{"compound": "Ra₂ErO₃Cl", "space_group": "P4/nmm", "method": "r2SCAN meta-GGA", "E_f [eV/atom]": -3.21}
{"compound": "BaLaCuTe3", "space_group": "Pnma", "system": "no spin", "method": "r2SCAN meta-GGA", "E_f [eV/atom]": -1.53}
{"compound": "Ca₇Mg₄PdO₁₂", "space_group": "Cm", "system": "nonmagnetic calculation", "method": "PBE0", "E_f [eV/atom]": -2.64}
{"compound": "PrRhGe", "space_group": "Pnma", "method": "r2SCAN meta-GGA", "E_f [eV/atom]": -0.92}
{"compound": "CsTlF₄", "space_group": "Pbcm", "method": "r2SCAN meta-GGA", "E_f [eV/atom]": -2.41}
{"compound": "Al₂Te₂Se", "space_group": "Cc", "method": "r2SCAN meta-GGA", "E_f [eV/atom]": -0.70}
{"compound": "Te₃SeO₈", "space_group": "P-1", "method": "r2SCAN+D4", "E_f [eV/atom]": -1.02}
{"compound": "HfTa₃Ga₂", "space_group": "Fmm2", "method": "r2SCAN meta-GGA", "E_f [eV/atom]": -0.36}
{"compound": "MgCu₂Ge₂", "space_group": "I4/mmm", "method": "r2SCAN meta-GGA", "E_f [eV/atom]": -0.01}
{"compound": "InB₃O₆", "space_group": "R3", "method": "r2SCAN meta-GGA", "E_f [eV/atom]": -2.22}
{"compound": "V₅₄N", "space_group": "P-4m2", "system": "nonmagnetic calculation", "method": "r2SCAN meta-GGA", "E_f [eV/atom]": -0.03}
{"compound": "NaTb₃Se₄", "space_group": "Pm-3m", "method": "r2SCAN+rVV10", "E_f [eV/atom]": -2.04}
{"compound": "Li₂SmAu₃", "space_group": "P6₃/mmc", "method": "r2SCAN meta-GGA", "E_f [eV/atom]": -0.67}
{"compound": "Ca3PbV12O32", "space_group": "C2/m", "method": "HSE06 hybrid DFT", "E_f [eV/atom]": -2.55}
{"compound": "Tb₁₆AlP₁₅", "space_group": "Im-3m", "method": "DFT (PBEsol)", "E_f [eV/atom]": -1.53}
{"compound": "PtO2", "space_group": "P63mc", "method": "HSE06+D3", "E_f [eV/atom]": -0.36, "experiment": "PtO2 (phase not stated): formation enthalpy -133.98 kJ/mol (298 K)"}
{"compound": "Zr₃₅Ti₃₆TaAl₃₆", "space_group": "R-3m", "system": "nonmagnetic calculation", "method": "r2SCAN meta-GGA", "E_f [eV/atom]": -0.36}
{"compound": "Zr₈Mo₄O₁₆(AsO₄)(PO₄)₇", "space_group": "P1", "method": "HSE06 hybrid DFT", "E_f [eV/atom]": -2.71}
{"compound": "CuNb₄Se₈", "space_group": "P6₃/mmc", "method": "r2SCAN+rVV10", "E_f [eV/atom]": -0.94}
{"compound": "calcium scandate", "space_group": "Fd-3m", "method": "HSE06 hybrid DFT", "E_f [eV/atom]": -3.53}
{"compound": "Ag₆SnF₁₂", "space_group": "R-3", "method": "r2SCAN+rVV10", "E_f [eV/atom]": -1.66}
{"compound": "GdZnAl", "space_group": "P6₃/mmc", "method": "r2SCAN+rVV10", "E_f [eV/atom]": -0.48}
{"compound": "Na2Au4Zn3", "space_group": "Cmcm", "method": "r2SCAN meta-GGA", "E_f [eV/atom]": -0.27}
{"compound": "CdGaSbTe", "space_group": "I212121", "method": "r2SCAN meta-GGA", "E_f [eV/atom]": -0.32}
{"compound": "Pd23HgSb12Te12", "space_group": "R3", "method": "r2SCAN meta-GGA", "E_f [eV/atom]": -0.37}
{"compound": "YW₁₅Rh₄₈", "space_group": "Fmm2", "method": "r2SCAN meta-GGA", "E_f [eV/atom]": -0.30}
{"compound": "CaGa₂", "space_group": "P6₃/mmc", "method": "DFT (PBEsol)", "E_f [eV/atom]": -0.56, "experiment": "formation enthalpy -116 kJ/mol (give or take 0.05, at 298 K, by liquid-gallium solution calorimetry)"}
{"compound": "AsS₂", "space_group": "C2/m", "method": "rev-vdW-DF2", "E_f [eV/atom]": -0.11}
{"compound": "MnSi2", "space_group": "P4/mmm", "method": "r2SCAN meta-GGA", "E_f [eV/atom]": -0.19}
{"compound": "MnFe3", "space_group": "P4/mmm", "method": "r2SCAN meta-GGA", "E_f [eV/atom]": 0.08}
{"compound": "Hf4CoBi2", "space_group": "I4/mcm", "method": "r2SCAN meta-GGA", "E_f [eV/atom]": -0.32}
{"compound": "Pd3CuAl", "space_group": "Cmcm", "method": "r2SCAN meta-GGA", "E_f [eV/atom]": -0.57}